DFT results

When RaTaN₂ (P4/nmm, #129) is calculated with r2SCAN+rVV10, the enthalpy of formation is -1.20 eV atom⁻¹.
We ran r2SCAN on Li₂HF (Pmc2₁, #26) and found that its enthalpy of formation is -1.77 eV atom⁻¹.
When CsInS₂ (C2/c, #15) is calculated with r2SCAN+rVV10, the enthalpy of formation is -1.21 eV atom⁻¹.
We ran r2SCAN on Os₂HfGa (Fm-3m, #225) and found that its enthalpy of formation is -0.34 eV atom⁻¹.
When (NO2)BF4 (Cm) is calculated with optB86b-vdW, the enthalpy of formation is -1.79 eV atom⁻¹.
When Ni2AlO4 (Cmmm) is calculated with r2SCAN, the enthalpy of formation is -1.80 eV atom⁻¹.
When SrNbO₂N (I4cm, #108) is calculated with r2SCAN, the enthalpy of formation is -2.54 eV atom⁻¹.
When BaCdOS (Pnma, #62) is calculated with r2SCAN, the enthalpy of formation is -1.87 eV atom⁻¹.
When Ba₂SrBr₄Cl₂ (Pm, #6) is calculated with r2SCAN, the enthalpy of formation is -2.65 eV atom⁻¹.
We ran r2SCAN+rVV10 on RbFeSeS (Immm, #71) and found that its enthalpy of formation is -0.99 eV atom⁻¹.
We ran HSE06 on double perovskite Cs2AgSbCl6 (Fm-3m) and found that its enthalpy of formation is -1.39 eV atom⁻¹.
We ran r2SCAN on LiCuH2 (R-3m) and found that its enthalpy of formation is -0.09 eV atom⁻¹.
We ran r2SCAN on Pt₂Be (Fm-3m, #225) and found that its enthalpy of formation is -0.55 eV atom⁻¹.
When Bi₂S₃ (R-3m, #166) is calculated with r2SCAN+D4, the enthalpy of formation is -0.42 eV atom⁻¹. Experiment gives Bi2S3 (orthorhombic, Pnma) a formation enthalpy of -143.1 kJ/mol, or -0.2966 eV/atom (298 K).
When Na₂BaTeCl₂ (P-3m1, #164) is calculated with vdW-DF-cx, the enthalpy of formation is -1.79 eV atom⁻¹.
When Cs₂UCl₆ (P-3m1, #164) is calculated with r2SCAN+rVV10, the enthalpy of formation is -2.38 eV atom⁻¹. Experiment gives it a formation enthalpy of -1994 kJ/mol (298 K, solution calorimetry in hydrochloric acid).
We ran r2SCAN on LiMg₂Sb (Fm-3m, #225) and found that its enthalpy of formation is -0.12 eV atom⁻¹.
We ran r2SCAN+rVV10 on LiInSiTe₄ (I-4, #82) and found that its enthalpy of formation is -0.46 eV atom⁻¹.
We ran r2SCAN+rVV10 on K2Cd(SeO4)2·2H2O (P-1) and found that its enthalpy of formation is -1.27 eV atom⁻¹.
We ran r2SCAN+rVV10 on CsCuI₂ (I-4m2, #119) (no spin) and found that its enthalpy of formation is -0.96 eV atom⁻¹.
We ran r2SCAN on TbSc₄S₅ (P6₃/mmc, #194) and found that its enthalpy of formation is -2.12 eV atom⁻¹.
We ran r2SCAN on RbBaCuZrO₄ (P4/nmm, #129) and found that its enthalpy of formation is -2.57 eV atom⁻¹.
We ran r2SCAN on Pb₂LuSbO₆ (C2/m, #12) and found that its enthalpy of formation is -2.06 eV atom⁻¹.
When CaIn5Sn2 (I4/mmm) is calculated with PBE, the enthalpy of formation is -0.15 eV atom⁻¹.
We ran r2SCAN+rVV10 on Cs₆K₂O (I4/mmm, #139) and found that its enthalpy of formation is -0.36 eV atom⁻¹.
When NbMoCo (Fmmm, #69) is calculated with r2SCAN, the enthalpy of formation is 0.02 eV atom⁻¹.
When NaLi4I5 (Cmc21) is calculated with r2SCAN+rVV10, the enthalpy of formation is -1.36 eV atom⁻¹.
When LaGeSi (I4₁md, #109) is calculated with r2SCAN, the enthalpy of formation is -0.70 eV atom⁻¹.
We ran r2SCAN on Cs₂SiTe₃ (C2/m, #12) and found that its enthalpy of formation is -0.82 eV atom⁻¹.
When TaNbS (P4/nmm, #129) is calculated with r2SCAN+rVV10, the enthalpy of formation is -0.79 eV atom⁻¹.
We ran r2SCAN on Mo₂Ru₅BeB₂ (P4/mbm, #127) and found that its enthalpy of formation is -0.32 eV atom⁻¹.
We ran r2SCAN+rVV10 on Pb₂HgI₆ (P-1, #2) and found that its enthalpy of formation is -0.58 eV atom⁻¹.